compound & symmetry & system & theory & remark & result & experiment \\
\hline
Cu2O & Pn-3m & - & PET-OMat-S (machine-learned potential) & - & volume 13.1 Å³/atom & volume = 12.97 Å³/atom (diffraction) \\
NbCoSn & F$\bar{4}$3m, No. 216 & - & GW (G₀W₀@PBE) & - & calculated minimum vertical band gap 1.390 eV & - \\
cubic magnesium silicide & - & +1.2% uniaxial strain along [111] & DFT-r2SCAN & - & volume 21.3 Å³/atom & unstrained Mg2Si (Fm-3m): volume = 21.22 Å³/atom (diffraction) \\
hexagonal close-packed magnesium & - & +1.5% biaxial strain in the (0001) plane & PET-OMAD-S (machine-learned potential) & - & volume 22.9 Å³/atom & unstrained Mg (P63/mmc): volume = 23.79 Å³/atom (diffraction) \\
rock-salt ScAs & Fm-3m & at 4 GPa & DFT-PBE & - & mean density of states in a window of roughly ±0.2 eV centred on E$_F$ 0.136 states/eV per atom; orientationally averaged unscreened plasma frequency 3.088 eV; product of resistivity and electron mean free path, averaged over directions 38.21 10⁻¹⁶ Ω m² & - \\
LaAl$_6$ & Pm$\bar{3}$m, No. 221 & - & DFT-PBE & doubtful: the average over energy may be far from the value at the Fermi level itself, and can even change the other way & mean density of states in a window of roughly ±0.2 eV centred on E$_F$ 0.864 states/eV per atom & - \\
rocksalt niobium monocarbide & - & at 10 GPa & DFT-PBE & - & calculated band-gap energy 0.00 eV & NbC (NaCl type, Fm-3m) at ambient pressure: band gap = 0 eV (a metal, no gap) \\
rocksalt scandium monosulfide & Fm$\bar{3}$m, No. 225 & +2.4% uniaxial strain along [001] & DFT-r2SCAN & - & mean density of states in a window of roughly ±0.2 eV centred on E$_F$ 0.530 states/eV per atom; mean carrier speed at the Fermi energy 7.186 10⁵ m/s; orientationally averaged unscreened plasma frequency 6.605 eV; free-carrier plasma energy in the ab plane 6.699 eV; ħω_p,c 6.410 eV; product of resistivity and electron mean free path, averaged over directions 8.726 10⁻¹⁶ Ω m² & - \\
2H-silicon carbide & P6$_3$mc, No. 186 & +2% biaxial strain in the (0001) plane & DFT-PBEsol & - & ε$_{zz}$ (z normal to the (0001) plane) -0.401 % & - \\
GaBAs2 & P-4m2 & -2.4% biaxial strain in the (001) plane & DFT-r2SCAN & - & ΔE vs. the undeformed cell 13.19 meV atom⁻¹; average in-plane stress (tensile positive) -5.060 GPa & - \\
NiPd & I4$_1$/amd, No. 141 & - & PET-OMat-S (machine-learned potential) & - & incompressibility 176 GPa & - \\
BeZnS$_2$ & P3m1, No. 156 & +1% uniaxial strain along [0001] & DFT-r2SCAN & - & effective mass of electrons 0.48 m_e & - \\